{"formula": "Cu2In2S3Se", "sg": "C2", "xc": "PET-OMAD-S+D3(BJ) (machine-learned potential)", "volume [Å3/atom]": 20.9}
{"formula": "SiMo4Ge7", "sg": "Pm", "case": "+3% equibiaxial strain in (001)", "xc": "r2SCAN meta-GGA", "volume [Å3/atom]": 16.2}
{"formula": "Fe3Mn", "sg": "Pm-3m", "xc": "MACE-MPA-0 (machine-learned potential)", "volume [Å3/atom]": 11.0}
{"formula": "BiSbS2I2", "sg": "Pmn21", "case": "+1.5% uniaxial strain along [100]", "xc": "SevenNet-0+D3(BJ) (machine-learned potential)", "volume [Å3/atom]": 29.5}
{"formula": "BaSc2NbO6", "sg": "R32", "xc": "SevenNet-l3i5 (machine-learned potential)", "volume [Å3/atom]": 13.8}
{"formula": "BaHf2O5", "sg": "C2/m", "case": "+0.75% uniaxial strain along [010]", "xc": "MACE-MPA-0 (machine-learned potential)", "volume [Å3/atom]": 15.3}
{"formula": "KScPb2O6", "sg": "Amm2", "xc": "PET-OMat-S (machine-learned potential)", "volume [Å3/atom]": 16.0}
{"formula": "Hf2Au", "sg": "I4/mmm", "case": "+3% equibiaxial strain in (001)", "xc": "DFT (PBE)", "volume [Å3/atom]": 20.9, "observed": "unstrained Hf2Au (I4/mmm): volume 20.19 Å³/atom (diffraction)"}
{"formula": "In3As2Sb", "sg": "I-4m2", "xc": "r2SCAN meta-GGA", "volume [Å3/atom]": 30.7}
{"formula": "Sr2PbO4", "sg": "Pbam", "case": "-0.75% uniaxial strain along [100]", "xc": "PET-OMat-S (machine-learned potential)", "volume [Å3/atom]": 16.2, "observed": "unstrained Sr2PbO4 (Pbam): volume 15.47 Å³/atom (diffraction)"}
{"formula": "CaMgGe", "sg": "F-43m", "case": "-3% equibiaxial strain in (111)", "xc": "PBE+D3", "volume [Å3/atom]": 24.6}
{"formula": "Pb2TeS", "sg": "Fmmm", "case": "pressurized to 4 GPa", "xc": "PET-OMat-S (machine-learned potential)", "volume [Å3/atom]": 27.2}
{"formula": "WMoS2Te2", "sg": "P3m1", "xc": "optB88-vdW", "volume [Å3/atom]": 22.5}
{"formula": "rutile TiO2", "sg": "P42/mnm", "case": "-1% biaxial strain in the (001) plane", "xc": "DFT (PBEsol)", "volume [Å3/atom]": 10.2, "observed": "unstrained TiO2 (P42/mnm): volume 10.41 Å³/atom (diffraction)"}
{"formula": "TiGe", "sg": "F-43m", "xc": "DFT (PBEsol)", "volume [Å3/atom]": 23.9}
{"formula": "Mo4S5Se3", "sg": "P3m1", "xc": "rev-vdW-DF2", "volume [Å3/atom]": 18.8}
{"formula": "dinickel germanide", "sg": "P63/mmc", "case": "under uniaxial strain of +2% in the [0001] direction", "xc": "DFT (PBEsol)", "volume [Å3/atom]": 11.6}
{"formula": "2H-WTe2", "sg": "P63/mmc", "xc": "DFT-LDA", "volume [Å3/atom]": 24.2}
{"formula": "Al4PAs2Sb", "sg": "R3m", "case": "under uniaxial strain of +1% in the [0001] direction", "xc": "GFN1-xTB (tight binding)", "volume [Å3/atom]": 22.5}
{"formula": "GaAlPAs", "sg": "R3m", "xc": "PET-OMAD-S (machine-learned potential)", "volume [Å3/atom]": 21.5}
{"formula": "Co2Ni2SiGe3", "sg": "Pm", "xc": "PET-OMat-S (machine-learned potential)", "volume [Å3/atom]": 13.1}
{"formula": "TaNb3C2N2", "sg": "Pmm2", "case": "+0.5% biaxial strain in the (001) plane", "xc": "PET-OMAD-S (machine-learned potential)", "volume [Å3/atom]": 11.0}
{"formula": "K3NaFeCl6", "sg": "R-3m", "xc": "DFT (PBEsol)", "volume [Å3/atom]": 28.2, "observed": "K3NaFeCl6 (R-3c): volume 26.34 Å³/atom (293 K, diffraction)"}
{"formula": "NbSiC2", "sg": "P63mc", "xc": "r2SCAN meta-GGA", "volume [Å3/atom]": 12.3}
{"formula": "Na4Br3Cl", "sg": "Pm-3m", "case": "pressurized to 2 GPa", "xc": "PET-OMAD-S+D3(BJ) (machine-learned potential)", "volume [Å3/atom]": 22.2}
{"formula": "WMo3S7Te", "sg": "P3m1", "xc": "PBE+D3(BJ)", "volume [Å3/atom]": 18.1}
{"formula": "ceria (CeO2)", "xc": "PBE+D3(BJ)", "volume [Å3/atom]": 13.5, "observed": "volume 13.18 Å³/atom (298 K, diffraction)"}
{"formula": "tungsten triselenide", "sg": "Pm-3m", "xc": "PET-MAD-S 1.6 (machine-learned potential)", "volume [Å3/atom]": 29.2}
{"formula": "ZrW3TiC5", "sg": "R3m", "case": "-2.4% equibiaxial strain in (0001)", "xc": "DFT (PBEsol)", "volume [Å3/atom]": 10.4}
{"formula": "SnSi4C5", "sg": "I-4m2", "xc": "DFT (PBE)", "volume [Å3/atom]": 11.5}
{"formula": "TaW2", "sg": "Fmmm", "xc": "DFT-LDA", "volume [Å3/atom]": 15.9}
{"formula": "BaSrZr2O6", "sg": "Amm2", "case": "under uniaxial strain of +1% in the [001] direction", "xc": "SevenNet-l3i5 (machine-learned potential)", "volume [Å3/atom]": 15.2}